Computed values

NaLaZr2O6 (R3, #146) (fixed NaLaTi2O6 cell) was studied in GGA-PBEsol, where its stiffness matrix element C13 equals 196.7 GPa, its stiffness matrix element C33 equals 296.9 GPa, its stiffness matrix element C44 equals 33.59 GPa, its Hill-averaged Poisson ratio equals 0.415, its polycrystalline longitudinal sound velocity equals 7.014 km s⁻¹ and its transverse elastic wave velocity in the polycrystal equals 2.673 km s⁻¹.
Within rVV10, C3H5N3O4 (Cc, #9) (remark: without LO-TO splitting) is found to have a maximum zone-center phonon frequency (no LO-TO splitting) of 3246 1/cm. As measured, it has a highest zone-centre phonon of 3142 cm⁻¹ (infrared).
Within r²SCAN, rocksalt tantalum carbide (under biaxial strain of -2.4% in the (111) plane) is found to have a density of states N(E) averaged over approximately EF ± 0.2 eV of 0.286 states/eV per atom, a ⟨vF⟩ of 10.31 10⁵ m/s, an E_strain of 28.26 meV atom⁻¹ and a half-trace of the in-plane stress tensor (compression negative) of -17.52 GPa.
NbMo (Pm-3m, #221) was studied in optB88-vdW, where its mean atomic volume equals 17.0 Å³/atom.
TiMnRh2 (P4/mmm, #123) (fixed ScMnRh2 cell) was studied in GGA-PBEsol, where its density of states N(E) averaged over approximately EF ± 0.2 eV equals 0.490 states/eV per atom, its ⟨vF⟩ equals 3.314 10⁵ m/s, its spin polarization ratio near the Fermi energy equals 6.27 %, its largest atomic spin magnetic moment equals 3.747 μ_B, its magnetocrystalline anisotropy energy (positive for an easy axis) equals -0.003 meV atom⁻¹ and its uniaxial magnetocrystalline anisotropy constant Ku (positive for easy axis) equals -0.027 MJ/m³.
Within r²SCAN, Ti3Mo5 (Im-3m) is found to have a density of states N(E) averaged over approximately EF ± 0.2 eV of 1.300 states/eV per atom, a shear modulus (VRH average) of 16.13 GPa, a Young's modulus (Voigt–Reuss–Hill average) of 47.14 GPa, a stiffness matrix element C11 of 273.5 GPa, a stiffness matrix element C12 of 168.6 GPa and a stiffness matrix element C44 of 5.21 GPa.
CaCu3O4 (Cmmm) (-0.5% uniaxial strain along [010]) was studied in r²SCAN, where its maximum first-shell bond length around oxygen equals 1.931 Å and its average Poisson strain equals 0.132 %.
Within HSE, Mg2PbHg4Te7 (R3m) is found to have a lattice constant a of 4.641 Å, a c lattice constant of 82.06 Å, a density ρ of 6.351 g cm⁻³ and a mean nearest-neighbour distance of 2.845 Å.
Within r²SCAN, TaGe2 (Pnma) (+1.5% uniaxial strain along [100], other dimensions held) is found to have a mean nearest-neighbour distance of 2.644 Å, a shortest Ta nearest-neighbour distance of 2.662 Å and a maximum first-shell bond length around tantalum of 2.915 Å.
C10H8Cl2CuI2N2 (P-1, #2) was studied in rVV10, where its harmonic average of the effective mass of holes over crystal directions equals 1.879 mₑ and its largest atomic spin magnetic moment equals 0.530 μ_B.
CuIn2Bi (R3m, #160) (+2.4% (0001) biaxial strain, out-of-plane dimension fixed) was studied in r²SCAN, where its density of states N(E) averaged over approximately EF ± 0.2 eV equals 0.412 states/eV per atom, its ⟨vF⟩ equals 9.321 10⁵ m/s and its half-trace of the in-plane stress tensor (compression negative) equals 2.562 GPa.
Within r²SCAN, In3AlGaP2As3 (Pm) (-2.4% uniaxial strain along [001]) is found to have a harmonic average of the effective mass of holes over crystal directions of 0.170 mₑ, an E_strain of 5.241 meV atom⁻¹ and a uniaxial stress (+ tensile, − compressive) of -2.784 GPa.
CsDyO2 (R-3m, #166) was studied in OFR2, where its ⟨vF⟩ equals 0.544 10⁵ m/s, its spin polarization ratio near the Fermi energy equals -100 % and its largest atomic spin magnetic moment equals 4.761 μ_B.
Within r²SCAN, Ga2B2N3Sb (P3m1, #156) is found to have a density of states N(E) averaged over approximately EF ± 0.2 eV of 0.165 states/eV per atom.
Within HSE, Ag2PbSiO4 (I-4, #82) is found to have a computed bandgap of 2.67 eV.
Ba4MnCuSi6 (Fmm2) was studied in GGA-PBEsol (remark: not the ground state), where its mean atomic volume equals 24.7 Å³/atom.
MnNi7 (P4/mmm, #123) was studied in MACE-MPA-0 (machine-learned potential), where its Debye temperature (elastic) equals 494.3 K.
CdZnS2 (Pna21) was studied in HSE, where its formation energy per atom equals -0.84 eV atom⁻¹.
Within r²SCAN, CuAlSeS (P-4) is found to have a formation energy per atom of -0.86 eV atom⁻¹.
Within GGA-PBEsol, Fr3RbCu4 (Pmmm) (-0.5% biaxial strain in the (001) plane) is found to have a mean atomic volume of 35.7 Å³/atom.
AlGaV2O8 (Cm, #8) was studied in GGA-PBEsol, where its mean atomic volume equals 10.9 Å³/atom.
Within GGA-PBEsol, Ba2ZrTiN4 (P4mm, #99) is found to have a stiffness matrix element C33 of 128.8 GPa, a stiffness matrix element C44 of 36.05 GPa, a Hill-averaged Poisson ratio of 0.319, a polycrystalline longitudinal sound velocity of 5.416 km s⁻¹, a transverse elastic wave velocity in the polycrystal of 2.794 km s⁻¹ and a Debye temperature (elastic) of 364.1 K.
InLaAu2Zn2 (C2/m, #12) was studied in r²SCAN, where its computed bandgap equals 0.00 eV.
RuNiPtAl (F-43m) was studied in r²SCAN, where its mean atomic volume equals 13.5 Å³/atom.